Calculated properties

[DFT-PBEsol] Hg4BiSb7 (P3m1): N(E) within ~0.4 eV of E_F = 0.357 states/eV per atom, largest normal-mode wavenumber at the simulation cell's Brillouin-zone center = 143.4 cm⁻¹, mixing energy relative to HgSb2 and HgBi2 in the P-3m1 structure = 1.454 meV atom⁻¹
[DFT-PBEsol] NSc2TiZn (P4/mmm): N(E) within ~0.4 eV of E_F = 0.589 states/eV per atom
[DFT-PBEsol] Hg5Te6Zn (I222): N(E) within ~0.4 eV of E_F = 0.068 states/eV per atom
[DFT-PBEsol] AlB2-type manganese diboride (P6/mmm), -0.75% strain applied along the [1-100] axis: N(E) within ~0.4 eV of E_F = 0.273 states/eV per atom, largest normal-mode wavenumber at the simulation cell's Brillouin-zone center = 919.7 cm⁻¹, maximum local spin moment = 2.120 μB, elastic strain energy = 0.751 meV atom⁻¹, axial stress under uniaxial loading (tensile positive) = -4.109 GPa; vs expt.: unstrained MnB2 (P6/mmm): ordered moment = 2.6 μB (for Mn, by neutron diffraction)